Relaxed structures from a DFT study of Bi on S's site in MoS2 (R3m)

They can include metastable forms and reference structures, such as a clean host or a free molecule. Learned potentials proposed many of the starting structures, and made any amorphous part.

A periodic cell (BiMo16S31, charge -1), relaxed in r2SCAN+rVV10 with forces of up to 0.22 eV/Å left:
48
Lattice="6.3508 -3.6667 -6.1949 0 7.3333 -6.1949 6.3508 3.6667 6.1949" pbc="T T T"
Bi 6.353 3.67 -8.266
S 3.175 3.662 -7.738
S 1.593 6.411 -7.742
S 11.11 6.411 -7.742
Mo 6.352 1.782 -6.164
Mo 4.723 4.608 -6.164
Mo 7.983 4.609 -6.163
S 6.352 -1.826 -4.658
S 6.353 3.665 -4.689
S 1.6 6.409 -4.655
S 11.104 6.409 -4.653
S 4.74 0.902 -4.626
S 7.963 0.902 -4.626
S 3.155 3.649 -4.628
S 9.549 3.648 -4.627
S 4.766 6.441 -4.623
S 7.936 6.441 -4.622
S 0.001 1.834 -1.551
S 3.187 1.836 -1.554
S 6.352 1.839 -1.552
S 9.517 1.835 -1.554
S 4.771 4.58 -1.552
S 7.932 4.579 -1.552
S 6.351 7.322 -1.552
S 4.768 -0.909 -1.543
S 7.935 -0.908 -1.543
S 1.595 4.58 -1.545
S 11.109 4.581 -1.545
S 3.179 7.328 -1.543
Mo 3.182 0.013 0.004
Mo 6.351 0.019 0.007
Mo 9.521 0.012 0.004
Mo 1.603 2.745 0.001
Mo 11.101 2.745 0.001
Mo 4.771 2.753 0.006
Mo 7.933 2.754 0.006
Mo 3.191 5.488 0.006
Mo 6.352 5.493 0.008
Mo 9.513 5.488 0.005
Mo 4.772 8.238 0.005
Mo 7.931 8.238 0.005
Mo 6.352 10.995 0
S 3.185 1.838 1.564
S 6.352 1.842 1.568
S 9.519 1.838 1.564
S 4.77 4.579 1.565
S 7.934 4.579 1.565
S 6.352 7.327 1.565

A periodic cell (BiMo16S31, charge +1, atomic moments summing to 1.7 μB), relaxed in r2SCAN+rVV10 with forces of up to 0.11 eV/Å left:
48
Lattice="6.3508 -3.6667 -6.1949 0 7.3333 -6.1949 6.3508 3.6667 6.1949" pbc="T T T"
Bi 6.351 3.669 -8.4
S 4.771 0.954 -7.724
S 7.932 0.954 -7.725
S 3.204 3.659 -7.72
S 9.5 3.659 -7.721
S 4.791 6.387 -7.732
S 7.913 6.387 -7.732
Mo 3.185 1.838 -6.164
Mo 9.519 1.838 -6.166
Mo 6.352 7.32 -6.181
Mo 6.352 1.815 -6.126
Mo 4.76 4.592 -6.124
Mo 7.944 4.591 -6.125
S 6.352 -1.825 -4.688
S 1.598 6.419 -4.679
S 11.107 6.419 -4.678
S 4.756 0.885 -4.609
S 7.949 0.884 -4.61
S 3.161 3.668 -4.598
S 6.352 3.664 -4.613
S 9.543 3.668 -4.599
S 4.749 6.438 -4.611
S 7.954 6.438 -4.611
S 3.191 1.84 -1.57
S 9.513 1.84 -1.569
S 4.756 10.069 -1.566
S 7.948 10.068 -1.566
S 6.352 1.826 -1.544
S 4.759 4.595 -1.536
S 7.946 4.595 -1.535
S 6.352 7.32 -1.55
Mo 3.188 0.006 -0.02
Mo 9.517 0.006 -0.019
Mo 1.598 2.749 -0.023
Mo 11.106 2.749 -0.022
Mo 4.765 2.752 0.002
Mo 7.939 2.752 0.003
Mo 6.352 5.5 0.017
Mo 4.766 8.238 0.002
Mo 7.938 8.237 0.002
S 3.173 1.83 1.546
S 9.531 1.83 1.547
S 6.351 1.835 1.555
S 4.765 4.574 1.569
S 7.939 4.574 1.57
S 6.352 7.334 1.568
S 6.351 5.504 4.618
Mo 6.352 3.665 6.16

A periodic cell (BiMo16S31, charge +3), relaxed in r2SCAN+rVV10:
48
Lattice="6.3508 -3.6667 -6.1949 0 7.3333 -6.1949 6.3508 3.6667 6.1949" pbc="T T T"
Bi 6.367 3.711 -8.579
S 4.795 1.008 -7.7
S 7.903 1.013 -7.701
S 3.249 3.655 -7.702
S 9.449 3.66 -7.695
S 4.827 6.339 -7.721
S 7.879 6.339 -7.712
Mo 6.35 7.291 -6.163
Mo 6.349 1.84 -6.064
Mo 3.201 1.852 -6.141
Mo 9.5 1.854 -6.139
Mo 4.811 4.567 -6.066
Mo 7.9 4.574 -6.055
S 6.352 -1.824 -4.74
S 1.597 6.424 -4.72
S 11.116 6.427 -4.712
S 4.761 0.863 -4.589
S 7.941 0.862 -4.591
S 3.165 3.681 -4.574
S 9.544 3.68 -4.566
S 4.73 6.432 -4.598
S 7.973 6.437 -4.59
S 6.351 3.654 -4.508
S 3.198 1.845 -1.589
S 9.504 1.842 -1.583
S 6.349 7.317 -1.555
S 6.351 1.81 -1.533
S 4.741 4.611 -1.523
S 7.959 4.608 -1.524
Mo 1.597 2.755 -0.053
Mo 11.106 2.754 -0.051
Mo 3.196 -0.003 -0.048
Mo 9.511 -0.003 -0.04
Mo 4.763 2.751 -0.004
Mo 7.94 2.751 -0.002
Mo 6.352 5.502 0.019
Mo 4.759 8.234 -0.006
Mo 7.948 8.231 -0.012
S 3.162 1.822 1.522
S 6.349 1.837 1.547
S 9.54 1.825 1.526
S 4.763 4.572 1.571
S 7.939 4.572 1.572
S 6.355 7.339 1.561
S 4.745 2.727 4.605
S 7.957 2.726 4.599
S 6.35 5.514 4.585
Mo 6.353 3.665 6.108

A periodic cell (BiMo16S31, atomic moments summing to 0.9 μB), relaxed in r2SCAN+rVV10 with forces of up to 0.12 eV/Å left:
48
Lattice="6.3508 -3.6667 -6.1949 0 7.3333 -6.1949 6.3508 3.6667 6.1949" pbc="T T T"
Bi 6.358 3.7 -8.323
S 4.762 0.951 -7.724
S 7.936 0.955 -7.723
S 4.771 6.388 -7.737
S 7.937 6.394 -7.739
Mo 3.164 1.838 -6.171
Mo 9.54 1.84 -6.174
Mo 4.711 4.57 -6.155
Mo 7.995 4.577 -6.157
Mo 6.354 7.33 -6.197
Mo 6.346 1.814 -6.132
S 6.353 -1.819 -4.675
S 6.353 3.675 -4.66
S 1.598 6.416 -4.664
S 11.108 6.416 -4.662
S 4.749 0.898 -4.611
S 7.953 0.901 -4.615
S 3.146 3.657 -4.604
S 9.557 3.656 -4.606
S 4.761 6.429 -4.633
S 7.943 6.431 -4.631
S 3.186 1.839 -1.563
S 6.352 1.833 -1.551
S 9.517 1.839 -1.561
S 4.762 10.075 -1.554
S 7.942 10.073 -1.555
S 4.766 4.587 -1.542
S 7.938 4.587 -1.54
S 3.193 7.322 -1.545
S 6.352 7.319 -1.549
S 9.513 7.319 -1.543
Mo 3.182 0.007 -0.011
Mo 9.523 0.008 -0.009
Mo 4.767 2.749 0.003
Mo 7.936 2.749 0.005
Mo 1.6 2.756 -0.012
Mo 11.103 2.755 -0.01
Mo 6.352 5.495 0.017
Mo 4.776 8.237 0.008
Mo 7.929 8.236 0.008
S 3.178 1.831 1.552
S 6.351 1.826 1.553
S 9.525 1.832 1.555
S 4.769 4.572 1.57
S 7.933 4.572 1.572
S 6.352 7.328 1.572
S 6.351 5.509 4.634
Mo 6.352 3.667 6.177

A periodic cell (BiMo16S31, charge +2, atomic moments summing to 0.9 μB), relaxed in r2SCAN+rVV10 with forces of up to 0.13 eV/Å left:
48
Lattice="6.3508 -3.6667 -6.1949 0 7.3333 -6.1949 6.3508 3.6667 6.1949" pbc="T T T"
Bi 6.356 3.72 -8.476
S 4.78 0.998 -7.713
S 7.919 1.003 -7.714
S 3.197 3.652 -7.723
S 9.509 3.655 -7.723
S 4.804 6.345 -7.735
S 7.905 6.35 -7.735
Mo 3.187 1.854 -6.152
Mo 9.517 1.855 -6.155
Mo 6.353 7.302 -6.194
Mo 6.348 1.84 -6.097
Mo 4.751 4.558 -6.113
Mo 7.954 4.563 -6.115
S 6.354 -1.818 -4.721
S 1.595 6.428 -4.699
S 11.113 6.428 -4.696
S 4.762 0.875 -4.604
S 7.941 0.877 -4.609
S 3.153 3.674 -4.58
S 6.353 3.669 -4.584
S 9.551 3.673 -4.582
S 4.744 6.432 -4.626
S 7.96 6.433 -4.624
S 3.196 1.842 -1.588
S 6.353 1.82 -1.55
S 9.51 1.842 -1.584
S 6.352 7.318 -1.554
S 4.755 10.063 -1.58
S 7.949 10.062 -1.581
S 4.752 4.605 -1.534
S 7.953 4.604 -1.532
Mo 1.597 2.759 -0.051
Mo 3.188 0 -0.045
Mo 9.518 0.001 -0.041
Mo 4.765 2.748 -0.009
Mo 7.939 2.749 -0.007
Mo 11.107 2.758 -0.047
Mo 6.352 5.502 0.019
Mo 4.769 8.235 -0.001
Mo 7.936 8.234 -0.001
S 3.165 1.824 1.522
S 6.351 1.826 1.535
S 9.539 1.826 1.527
S 4.765 4.569 1.566
S 7.937 4.569 1.568
S 6.353 7.335 1.569
S 6.351 5.511 4.598
Mo 6.352 3.669 6.129

A periodic cell (BiMo16S31, charge -1), relaxed in r2SCAN+rVV10 with forces of up to 0.21 eV/Å left:
48
Lattice="6.3508 -3.6667 -6.1949 0 7.3333 -6.1949 6.3508 3.6667 6.1949" pbc="T T T"
S 6.353 3.666 -7.691
Mo 3.18 1.83 -6.189
Mo 6.352 1.781 -6.221
Mo 4.723 4.609 -6.219
Mo 7.982 4.61 -6.218
S 6.353 -1.84 -4.669
S 1.588 6.415 -4.67
S 11.118 6.415 -4.669
S 4.765 0.9 -4.649
S 7.941 0.901 -4.65
S 3.169 3.674 -4.649
S 9.536 3.673 -4.649
S 4.755 6.426 -4.648
S 7.95 6.426 -4.648
Bi 6.352 3.662 -4.113
S 4.776 -0.9 -1.57
S 7.93 -0.9 -1.57
S 3.187 1.838 -1.578
S 6.353 1.815 -1.552
S 9.519 1.838 -1.578
S 1.607 4.579 -1.573
S 4.748 4.592 -1.551
S 7.958 4.592 -1.551
S 11.098 4.579 -1.573
S 3.186 7.314 -1.566
S 6.352 7.328 -1.579
S 9.52 7.315 -1.567
Mo 3.179 0.009 -0.024
Mo 6.353 0.006 0.008
Mo 9.527 0.008 -0.023
Mo 1.597 2.743 -0.024
Mo 11.109 2.743 -0.024
Mo 4.769 2.751 -0.013
Mo 7.938 2.751 -0.013
Mo 3.177 5.495 0.007
Mo 6.353 5.499 -0.015
Mo 4.773 8.244 -0.025
Mo 7.933 8.244 -0.026
S 3.178 1.832 1.538
S 9.528 1.832 1.538
S 4.772 4.581 1.549
S 7.935 4.581 1.548
S 6.353 7.332 1.538
S 6.353 1.841 1.552
S 4.761 2.747 4.618
S 7.945 2.747 4.618
S 6.353 5.5 4.617
Mo 6.353 3.663 6.165

A periodic cell (BiMo16S31, charge +1, atomic moments summing to 1.8 μB), relaxed in r2SCAN+rVV10 with forces of up to 0.14 eV/Å left:
48
Lattice="6.3508 -3.6667 -6.1949 0 7.3333 -6.1949 6.3508 3.6667 6.1949" pbc="T T T"
S 6.353 3.662 -7.777
Mo 6.354 1.808 -6.265
Mo 4.769 4.596 -6.264
Mo 7.937 4.595 -6.264
Mo 4.767 -0.921 -6.197
Mo 3.204 1.847 -6.211
Mo 9.504 1.844 -6.209
Mo 6.352 7.312 -6.195
S 4.782 0.945 -4.665
S 7.926 0.944 -4.664
S 3.206 3.671 -4.669
S 9.5 3.67 -4.668
S 1.59 6.407 -4.654
S 4.782 6.393 -4.657
S 7.922 6.392 -4.657
S 11.115 6.407 -4.653
S 6.353 -1.84 -4.647
Bi 6.352 3.67 -4.007
S 4.758 -0.9 -1.586
S 7.947 -0.901 -1.586
S 3.174 1.831 -1.555
S 9.533 1.83 -1.555
S 1.597 4.557 -1.59
S 11.111 4.558 -1.591
S 3.179 7.329 -1.594
S 6.353 7.335 -1.575
S 9.526 7.331 -1.596
S 6.352 1.817 -1.524
S 4.742 4.583 -1.54
S 7.963 4.583 -1.541
Mo 3.181 -0.002 -0.003
Mo 9.523 -0.003 -0.003
Mo 1.588 2.745 -0.001
Mo 4.76 2.749 0.005
Mo 7.945 2.749 0.004
Mo 6.353 5.506 -0.013
Mo 4.762 8.245 -0.022
Mo 7.944 8.245 -0.023
Mo 6.352 10.995 -0.005
S 4.757 4.601 1.543
S 7.951 4.601 1.541
S 6.353 7.337 1.536
S 3.176 1.832 1.555
S 6.353 1.827 1.554
S 9.53 1.833 1.555
S 4.764 2.754 4.634
S 7.941 2.755 4.634
S 6.353 5.495 4.637

A periodic cell (BiMo16S31, charge +3), relaxed in r2SCAN+rVV10 with forces of up to 0.18 eV/Å left:
48
Lattice="6.3508 -3.6667 -6.1949 0 7.3333 -6.1949 6.3508 3.6667 6.1949" pbc="T T T"
Mo 6.349 3.657 -12.365
S 6.352 3.652 -7.875
S 6.352 -1.846 -7.728
S 11.115 6.421 -7.733
Mo 6.364 1.828 -6.317
Mo 4.813 4.592 -6.328
Mo 7.877 4.574 -6.316
Mo 4.775 -0.918 -6.172
Mo 7.933 -0.921 -6.173
Mo 3.228 1.862 -6.237
Mo 9.485 1.854 -6.227
Mo 1.605 4.577 -6.211
Mo 11.099 4.576 -6.205
Mo 3.182 7.321 -6.18
Mo 6.353 7.288 -6.211
Mo 9.519 7.32 -6.175
S 4.81 1.006 -4.689
S 7.906 0.993 -4.683
S 3.26 3.67 -4.695
S 9.455 3.662 -4.685
S 4.814 6.358 -4.678
S 7.882 6.355 -4.67
S 6.352 -1.838 -4.627
S 1.594 6.4 -4.64
S 11.108 6.4 -4.633
Bi 6.36 3.727 -3.879
S 4.735 -0.895 -1.61
S 7.965 -0.906 -1.6
S 1.591 4.529 -1.609
S 11.124 4.532 -1.61
S 3.171 7.339 -1.611
S 6.35 7.341 -1.562
S 9.527 7.343 -1.625
S 1.581 -0.91 -1.543
S 3.163 1.825 -1.533
S 6.353 1.825 -1.505
S 9.546 1.823 -1.529
S 4.738 4.573 -1.526
S 7.964 4.573 -1.532
Mo 4.756 2.746 0.025
Mo 7.951 2.747 0.024
Mo 6.354 5.511 -0.006
S 4.741 4.616 1.541
S 7.974 4.622 1.535
S 6.354 7.338 1.542
S 3.176 1.832 1.569
S 6.354 1.811 1.555
S 9.53 1.835 1.572

A periodic cell (BiMo16S31, atomic moments summing to 0.9 μB), relaxed in r2SCAN+rVV10 with forces of up to 0.12 eV/Å left:
48
Lattice="6.3508 -3.6667 -6.1949 0 7.3333 -6.1949 6.3508 3.6667 6.1949" pbc="T T T"
S 6.353 3.671 -7.723
Mo 6.353 1.802 -6.256
Mo 3.182 1.848 -6.203
Mo 9.527 1.846 -6.202
Mo 4.718 4.579 -6.229
Mo 7.987 4.577 -6.229
Mo 6.352 7.325 -6.181
S 6.353 -1.834 -4.66
S 4.771 0.938 -4.665
S 7.935 0.938 -4.665
S 3.159 3.669 -4.65
S 9.545 3.668 -4.65
S 1.586 6.412 -4.665
S 11.12 6.411 -4.664
S 4.764 6.396 -4.649
S 7.94 6.395 -4.65
Bi 6.352 3.682 -4.075
S 4.77 -0.908 -1.564
S 7.935 -0.909 -1.563
S 3.18 1.833 -1.565
S 9.526 1.832 -1.564
S 1.603 4.573 -1.585
S 11.104 4.573 -1.585
S 3.192 7.317 -1.588
S 6.353 7.328 -1.585
S 9.514 7.317 -1.588
S 6.353 1.814 -1.533
S 4.746 4.583 -1.548
S 7.961 4.583 -1.548
Mo 3.179 0.002 -0.011
Mo 9.527 0.001 -0.01
Mo 4.765 2.749 -0.003
Mo 7.941 2.749 -0.002
Mo 11.113 2.75 -0.011
Mo 1.593 2.75 -0.012
Mo 6.353 5.502 -0.018
Mo 4.774 8.244 -0.032
Mo 7.932 8.244 -0.032
S 3.176 1.833 1.548
S 9.529 1.833 1.548
S 4.766 4.592 1.545
S 7.941 4.593 1.544
S 6.353 7.336 1.532
S 6.353 1.837 1.556
S 4.762 2.754 4.624
S 7.943 2.754 4.623
S 6.353 5.503 4.628
Mo 6.353 3.666 6.177

A periodic cell (BiMo16S31, charge +2, atomic moments summing to 0.9 μB), relaxed in r2SCAN+rVV10 with forces of up to 0.13 eV/Å left:
48
Lattice="6.3508 -3.6667 -6.1949 0 7.3333 -6.1949 6.3508 3.6667 6.1949" pbc="T T T"
Mo 6.352 3.662 -12.373
S 6.353 3.662 -7.805
S 6.352 -1.836 -7.73
Mo 6.357 1.824 -6.293
Mo 4.767 4.571 -6.275
Mo 7.938 4.564 -6.274
Mo 4.77 -0.915 -6.173
Mo 7.936 -0.916 -6.174
Mo 3.207 1.864 -6.217
Mo 9.501 1.861 -6.215
Mo 3.182 7.324 -6.18
Mo 6.351 7.299 -6.186
Mo 9.522 7.322 -6.177
S 4.791 0.989 -4.673
S 7.919 0.985 -4.672
S 3.201 3.669 -4.666
S 9.504 3.666 -4.664
S 4.798 6.362 -4.655
S 7.903 6.358 -4.655
S 6.353 -1.835 -4.633
S 1.591 6.404 -4.645
S 11.115 6.404 -4.642
Bi 6.351 3.7 -3.952
S 4.753 -0.906 -1.577
S 7.951 -0.909 -1.575
S 1.593 4.546 -1.594
S 11.116 4.548 -1.593
S 3.182 7.33 -1.607
S 6.353 7.337 -1.573
S 9.524 7.333 -1.608
S 1.588 -0.907 -1.547
S 11.115 -0.908 -1.545
S 3.164 1.825 -1.534
S 6.353 1.818 -1.503
S 9.542 1.824 -1.532
S 4.737 4.578 -1.53
S 7.967 4.577 -1.531
Mo 4.759 2.748 0.019
Mo 7.947 2.748 0.019
Mo 6.353 5.51 -0.011
Mo 4.762 8.242 -0.02
Mo 7.943 8.243 -0.022
S 4.751 4.612 1.543
S 7.958 4.613 1.542
S 6.354 7.339 1.539
S 3.179 1.834 1.568
S 6.353 1.825 1.559
S 9.526 1.834 1.57

A periodic cell (BiMo16S31, charge +2, atomic moments summing to 2.6 μB), relaxed in r2SCAN+rVV10:
48
Lattice="6.3508 -3.6667 -6.1949 0 7.3333 -6.1949 6.3508 3.6667 6.1949" pbc="T T T"
S 6.354 3.675 -7.787
Mo 6.353 1.836 -6.273
Mo 4.762 4.583 -6.264
Mo 7.946 4.583 -6.264
Mo 3.205 1.844 -6.215
Mo 9.501 1.842 -6.214
Mo 3.177 7.328 -6.199
Mo 6.352 7.301 -6.197
Mo 9.528 7.328 -6.198
S 6.352 -1.832 -4.651
S 4.782 0.949 -4.672
S 7.923 0.949 -4.671
S 3.2 3.67 -4.67
S 9.506 3.669 -4.669
S 1.588 6.412 -4.65
S 4.776 6.389 -4.658
S 7.93 6.389 -4.658
S 11.118 6.412 -4.649
Bi 6.351 3.663 -3.977
S 4.755 -0.905 -1.584
S 7.951 -0.905 -1.584
S 3.174 1.825 -1.555
S 9.531 1.825 -1.555
S 1.587 4.567 -1.59
S 11.12 4.566 -1.591
S 3.188 7.341 -1.594
S 6.353 7.336 -1.568
S 9.518 7.342 -1.595
S 6.353 1.81 -1.524
S 4.75 4.584 -1.536
S 7.955 4.583 -1.536
Mo 1.588 2.747 -0.011
Mo 4.76 2.743 0.002
Mo 7.945 2.743 0.002
Mo 11.117 2.747 -0.011
Mo 6.352 5.505 -0.006
Mo 4.765 8.246 -0.015
Mo 7.94 8.246 -0.016
Mo 6.353 10.996 -0.002
S 3.171 1.835 1.549
S 9.535 1.836 1.55
S 4.751 4.597 1.539
S 7.955 4.598 1.538
S 6.353 7.337 1.541
S 6.352 1.82 1.55
S 4.768 2.753 4.637
S 7.938 2.754 4.637
S 6.353 5.494 4.638

A periodic cell (BiMo32S63, charge -1), relaxed in r2SCAN+rVV10 with forces of up to 0.12 eV/Å left:
96
Lattice="-12.7017 0 0 -6.3508 -11 0 -6.3508 -3.6667 12.3898" pbc="T T T"
Mo -19.053 -10.999 0.013
Mo -15.875 -11 0.016
Mo -9.529 -11 0.016
Mo -17.465 -8.247 0.016
Mo -14.291 -8.249 0.016
Mo -11.113 -8.249 0.016
Mo -7.938 -8.247 0.016
Mo -12.702 -5.497 0.016
Mo -9.515 -5.492 0.034
Mo -6.351 -5.498 0.018
Mo -3.187 -5.492 0.034
Mo -14.291 -2.75 0.016
Mo -11.112 -2.749 0.016
Mo -7.938 -2.749 0.017
Mo -4.763 -2.749 0.017
Mo -6.351 -0.011 0.034
S -15.877 -9.166 1.571
S -12.702 -9.166 1.574
S -9.526 -9.166 1.572
S -6.351 -9.168 1.571
S -14.29 -6.415 1.575
S -11.113 -6.415 1.575
S -7.932 -6.418 1.578
S -4.77 -6.418 1.578
S -12.701 -3.664 1.571
S -9.525 -3.659 1.578
S -6.351 -3.666 1.572
S -3.177 -3.659 1.578
S -11.116 -0.914 1.57
S -7.943 -0.92 1.578
S -4.759 -0.92 1.578
S -1.586 -0.914 1.57
S -15.864 -11.011 4.638
S -12.702 -11.006 4.638
S -9.54 -11.01 4.637
S -17.469 -8.232 4.637
S -14.29 -8.25 4.643
S -11.114 -8.249 4.643
S -7.936 -8.231 4.636
S -15.883 -5.495 4.638
S -12.701 -5.499 4.643
S -9.518 -5.494 4.638
S -6.351 -5.494 4.644
S -14.306 -2.754 4.637
S -11.097 -2.755 4.636
S -7.934 -2.751 4.644
S -4.766 -2.751 4.644
S -19.052 -10.998 4.705
Mo -17.425 -10.059 6.183
Mo -14.281 -10.087 6.188
Mo -11.124 -10.086 6.188
Mo -7.979 -10.058 6.181
Mo -15.878 -7.321 6.187
Mo -12.704 -7.332 6.193
Mo -9.527 -7.321 6.189
Mo -6.353 -7.319 6.198
Mo -14.299 -4.587 6.187
Mo -11.105 -4.587 6.188
Mo -7.936 -4.579 6.198
Mo -4.767 -4.58 6.197
Mo -12.701 -1.878 6.182
Mo -9.516 -1.84 6.199
Mo -6.351 -1.835 6.198
Mo -3.186 -1.838 6.198
S -15.869 -10.999 7.75
S -9.534 -10.997 7.749
S -14.293 -8.25 7.742
S -11.114 -8.25 7.742
S -17.461 -8.241 7.749
S -7.944 -8.24 7.749
S -12.703 -5.497 7.742
S -14.292 -2.756 7.748
S -11.109 -2.757 7.75
S -12.703 -11.002 7.752
S -15.88 -5.498 7.751
S -9.524 -5.497 7.752
S -6.351 -5.494 7.755
S -7.935 -2.751 7.756
S -4.767 -2.751 7.755
Bi -19.053 -10.998 8.262
S -22.23 -12.833 10.849
S -15.875 -12.833 10.85
S -19.052 -7.33 10.849
S -17.462 -4.583 10.85
S -19.052 -12.856 10.868
S -12.701 -12.831 10.85
S -20.661 -10.07 10.869
S -17.443 -10.069 10.869
S -14.287 -10.079 10.853
S -11.115 -10.079 10.852
S -15.873 -7.333 10.852
S -12.701 -7.333 10.85
S -9.529 -7.334 10.853
S -14.286 -4.585 10.852
S -11.117 -4.585 10.853
S -7.94 -4.583 10.851

A periodic cell (BiMo32S63, charge +1, atomic moments summing to 1.8 μB), relaxed in r2SCAN+rVV10:
96
Lattice="-12.7017 0 0 -6.3508 -11 0 -6.3508 -3.6667 12.3898" pbc="T T T"
Mo -19.053 -11.002 0.015
Mo -15.877 -11.003 0.021
Mo -9.527 -11.002 0.021
Mo -17.466 -8.251 0.021
Mo -14.293 -8.254 0.031
Mo -11.111 -8.254 0.029
Mo -7.938 -8.251 0.02
Mo -12.703 -5.5 0.028
Mo -9.515 -5.495 0.035
Mo -6.351 -5.502 0.021
Mo -3.188 -5.495 0.04
Mo -14.29 -2.752 0.019
Mo -11.113 -2.752 0.018
Mo -7.939 -2.752 0.02
Mo -4.763 -2.751 0.021
Mo -6.351 -0.016 0.04
S -15.881 -9.171 1.576
S -12.7 -9.172 1.585
S -9.521 -9.171 1.576
S -6.351 -9.173 1.57
S -14.291 -6.417 1.585
S -11.11 -6.417 1.582
S -7.931 -6.421 1.578
S -4.771 -6.421 1.58
S -12.701 -3.666 1.573
S -9.523 -3.663 1.577
S -6.35 -3.669 1.573
S -3.176 -3.66 1.58
S -11.116 -0.919 1.569
S -7.943 -0.926 1.581
S -4.756 -0.925 1.581
S -1.584 -0.919 1.57
S -19.06 -11.008 4.642
S -15.867 -11.003 4.609
S -12.7 -10.997 4.636
S -9.533 -10.999 4.62
S -14.292 -8.252 4.639
S -17.461 -8.234 4.606
S -11.122 -8.248 4.636
S -7.949 -8.217 4.602
S -15.876 -5.498 4.636
S -12.704 -5.51 4.637
S -9.523 -5.495 4.628
S -6.348 -5.485 4.632
S -14.294 -2.758 4.623
S -11.094 -2.775 4.607
S -7.929 -2.751 4.633
S -4.761 -2.748 4.638
Mo -17.469 -10.076 6.122
Mo -7.942 -10.031 6.142
Mo -14.295 -10.087 6.184
Mo -11.114 -10.081 6.183
Mo -15.882 -7.332 6.182
Mo -12.706 -7.338 6.19
Mo -9.531 -7.323 6.175
Mo -6.363 -7.328 6.166
Mo -14.289 -4.588 6.181
Mo -11.11 -4.593 6.176
Mo -7.938 -4.581 6.185
Mo -4.762 -4.58 6.189
Mo -12.666 -1.869 6.152
Mo -15.867 -1.832 6.178
Mo -9.533 -1.848 6.17
Mo -6.349 -1.83 6.188
S -15.911 -11.013 7.714
S -12.702 -10.999 7.739
S -9.497 -10.992 7.72
S -17.49 -8.265 7.715
S -14.297 -8.257 7.739
S -11.112 -8.251 7.737
S -7.938 -8.233 7.727
S -15.877 -5.502 7.741
S -12.701 -5.504 7.738
S -9.524 -5.5 7.739
S -6.349 -5.502 7.734
S -11.102 -2.763 7.734
S -14.272 -2.741 7.727
S -7.939 -2.747 7.734
S -4.754 -2.745 7.736
Bi -19.072 -11.013 8.322
S -19.054 -12.86 10.888
S -22.228 -12.834 10.86
S -15.876 -12.835 10.858
S -12.701 -12.832 10.854
S -20.661 -10.074 10.889
S -17.449 -10.075 10.884
S -14.287 -10.082 10.859
S -11.115 -10.081 10.861
S -19.052 -7.335 10.855
S -15.873 -7.335 10.858
S -12.701 -7.334 10.856
S -9.53 -7.336 10.861
S -17.462 -4.586 10.854
S -14.286 -4.586 10.861
S -11.117 -4.587 10.862
S -7.941 -4.586 10.854

A periodic cell (BiMo32S63, atomic moments summing to 0.9 μB), relaxed in r2SCAN+rVV10 with forces of up to 0.14 eV/Å left:
96
Lattice="-12.7017 0 0 -6.3508 -11 0 -6.3508 -3.6667 12.3898" pbc="T T T"
Mo -15.877 -11.005 0.024
Mo -9.528 -11.005 0.024
Mo -17.466 -8.254 0.024
Mo -14.292 -8.254 0.031
Mo -11.112 -8.255 0.031
Mo -7.939 -8.254 0.023
Mo -15.886 -5.498 0.045
Mo -12.702 -5.502 0.032
Mo -9.516 -5.497 0.044
Mo -6.35 -5.505 0.028
Mo -14.291 -2.754 0.023
Mo -11.114 -2.754 0.023
Mo -7.939 -2.754 0.027
Mo -4.763 -2.754 0.026
Mo -12.702 -0.005 0.017
Mo -6.352 -0.016 0.043
S -15.88 -9.174 1.58
S -12.701 -9.173 1.587
S -9.523 -9.174 1.58
S -6.351 -9.176 1.574
S -14.29 -6.421 1.591
S -11.112 -6.421 1.589
S -7.93 -6.425 1.586
S -4.77 -6.426 1.586
S -12.702 -3.667 1.579
S -9.525 -3.662 1.586
S -6.35 -3.672 1.58
S -3.175 -3.662 1.585
S -11.117 -0.92 1.574
S -7.944 -0.927 1.587
S -4.757 -0.928 1.586
S -1.584 -0.92 1.574
S -15.861 -11.014 4.613
S -12.701 -11.005 4.616
S -9.549 -11.014 4.605
S -17.468 -8.225 4.611
S -14.285 -8.25 4.619
S -11.114 -8.247 4.622
S -7.937 -8.226 4.612
S -15.88 -5.498 4.615
S -12.697 -5.505 4.625
S -9.523 -5.498 4.624
S -6.354 -5.495 4.629
S -14.308 -2.765 4.61
S -11.1 -2.762 4.618
S -7.936 -2.757 4.626
S -4.771 -2.757 4.619
S -19.053 -11.006 4.678
Mo -7.98 -10.065 6.139
Mo -17.429 -10.055 6.152
Mo -14.283 -10.089 6.163
Mo -11.12 -10.088 6.165
Mo -15.874 -7.325 6.162
Mo -12.702 -7.337 6.174
Mo -9.527 -7.327 6.172
Mo -6.343 -7.324 6.173
Mo -14.297 -4.594 6.164
Mo -11.109 -4.59 6.173
Mo -7.937 -4.583 6.181
Mo -4.766 -4.584 6.174
Mo -12.714 -1.878 6.157
Mo -9.52 -1.842 6.175
Mo -6.352 -1.838 6.173
Mo -3.181 -1.849 6.165
S -15.873 -11.002 7.72
S -12.701 -11.004 7.722
S -9.525 -11.01 7.71
S -14.291 -8.255 7.717
S -11.113 -8.256 7.72
S -7.93 -8.26 7.712
S -17.457 -8.243 7.721
S -15.877 -5.503 7.725
S -12.703 -5.503 7.722
S -9.524 -5.501 7.733
S -6.347 -5.498 7.731
S -14.299 -2.764 7.723
S -7.935 -2.751 7.729
S -4.762 -2.753 7.725
S -11.116 -2.75 7.726
Bi -19.042 -11.001 8.249
S -19.054 -12.859 10.883
S -22.227 -12.836 10.86
S -15.879 -12.836 10.859
S -12.702 -12.834 10.856
S -20.659 -10.076 10.888
S -17.445 -10.074 10.887
S -14.289 -10.082 10.865
S -11.113 -10.083 10.865
S -19.053 -7.339 10.859
S -15.873 -7.339 10.864
S -12.702 -7.338 10.862
S -9.53 -7.341 10.864
S -17.462 -4.589 10.856
S -14.285 -4.589 10.865
S -11.12 -4.588 10.865
S -7.942 -4.589 10.856
